Computed values

HSE06 predicts that NbNiSi3 in Cmmm (-1.6% uniaxial strain along [001]) has a mean atomic volume of 14.0 Å3/atom.
rVV10 predicts that cubic Kr in #229 has a mean atomic volume of 43.1 Å3/atom.
optB86b-vdW gives tetragonal lead tin oxide (PbSnO₃) in #99 a mean atomic volume of 13.9 Å3/atom. Experimentally, PbSnO3 (Fd-3m) has a volume of 15.39 Å³/atom (diffraction).
PET-OMAD-S (machine-learned potential) predicts that Ag2ZnSnS4 in I-42m (at 1.5 GPa) has a mean atomic volume of 21.8 Å3/atom.
LDA predicts that tetragonal barium strontium thallium oxide (Ba₂SrTlO) in #123 has a mean atomic volume of 29.1 Å3/atom.
PBEsol predicts that orthorhombic magnesium copper scandium sulfide (Mg₂CuScS₄) in #38 has a mean atomic volume of 21.5 Å3/atom.
HSE06 predicts that orthorhombic Sc₆Ru₃Pd₂ intermetallic in #71 has a mean atomic volume of 18.0 Å3/atom.
r²SCAN predicts that InAl5AsSb5 in P3m1 has a mean atomic volume of 29.3 Å3/atom.